{"formula": "ordered Ta0.5Nb0.5B", "sg": "R-3m, #166", "xc": "vdW-DF-cx", "DOS within ~0.2 eV of E_F [states/eV per atom]": 0.200, "mean Fermi speed [10⁵ m/s]": 5.999}
{"formula": "simple cubic antimony", "xc": "LDA", "mean atomic volume [A^3/atom]": 28.0, "observed": "volume 31.55 Å³/atom (diffraction)"}
{"formula": "chalcopyrite magnesium silicon nitride", "xc": "PBE", "mean atomic volume [A^3/atom]": 10.9}
{"formula": "In6P2As3Sb", "sg": "P3m1, #156", "case": "(0001) biaxial strain, ε = +3%", "xc": "r2SCAN", "a [Å]": 4.097, "lattice parameter c [Å]": 19.63, "ρ [g/cm3]": 6.388, "average distance from each atom to its closest neighbor [Å]": 2.814, "smallest first-neighbour distance of antimony [Å]": 3.079, "first-shell Sb bond distance (max.) [Å]": 3.121}
{"formula": "ordered Ba0.5Sr0.5ZrO3", "sg": "R3m, #160", "case": "(0001) biaxial strain, ε = +2.25%", "xc": "HSE06@PBE", "calculated band gap [eV]": 4.89}
{"formula": "zirconium tantalum germanide ZrTaGe2", "sg": "Pmm2, #25", "xc": "LDA", "DOS within ~0.2 eV of E_F [states/eV per atom]": 0.494}
{"formula": "titanium cadmium carbide Ti2CdC2", "sg": "P4mm, #99", "case": "pressure: 10 GPa", "xc": "PBEsol", "mean atomic volume [A^3/atom]": 14.7}
{"formula": "TaAs (tantalum arsenide)", "sg": "F-43m, #216", "xc": "PBEsol", "DOS within ~0.2 eV of E_F [states/eV per atom]": 1.110, "relative total energy (I41md phase taken as zero) [meV per atom]": 1182}
{"formula": "cubic SrTiO3", "sg": "Pm-3m", "case": "at 6 GPa", "xc": "TPSS", "electron effective mass m* [m_0]": 0.55, "observed": "SrTiO3 (Pm-3m): electron mass 1.8 mₑ (roughly, a density-of-states mass, at light doping, below 9 K, from the electronic specific heat, on Nb-doped single crystals)"}
{"formula": "Ga2Al2PN3", "sg": "Amm2, #38", "case": "ordered variant in Amm2", "xc": "MACE-MPA-0 (machine-learned potential)", "mean atomic volume [A^3/atom]": 13.3}
{"formula": "CdZnO2", "sg": "P-4m2", "xc": "PBE", "mean atomic volume [A^3/atom]": 14.6}
{"formula": "Al3P2As", "sg": "Imm2, #44", "case": "(001) biaxial strain, ε = +1.6%", "xc": "GFN1-xTB (tight binding)", "strain energy E_s [meV per atom]": 3.137, "mean in-plane stress σ_∥ (positive = tensile) [GPa]": 1.432}
{"formula": "ordered Hg0.25Zn0.75S0.75Se0.25", "sg": "P3m1, #156", "xc": "mBJ", "harmonic average of the effective mass of holes over crystal directions [m_0]": 0.641}
{"formula": "cubic perovskite lead metastannate", "xc": "LAK", "G_VRH [GPa]": 92.03, "E_Hill [GPa]": 233.3, "C11 [GPa]": 291.9, "C12 [GPa]": 105.3, "C44 [GPa]": 91.20}
{"formula": "platinum telluride Pt3Te2", "case": "atomically thin sheet, +2% equibiaxial in-plane strain", "xc": "PBE", "lowest optical-branch frequency at the BZ center (negative for an imaginary mode) [cm^-1]": -44.94}
{"formula": "ordered Hf0.25Zr0.25Ti0.5Se2", "sg": "C222, #21", "case": "(010) biaxial strain, ε = -2.25%", "xc": "PBEsol", "strain energy E_s [meV per atom]": 17.72, "mean in-plane stress σ_∥ (positive = tensile) [GPa]": -5.521}